Calculated properties

| Compound | Space group | Functional | Theoretical minimum direct band gap [eV] | observed |
|---|---|---|---|---|
| silicon dioxide | I41/amd, #141 | PBE0@PBE | 9.322 | SiO2 (P42/mnm): optical gap 8.75 eV (single crystal, 290 K, optical absorption threshold) |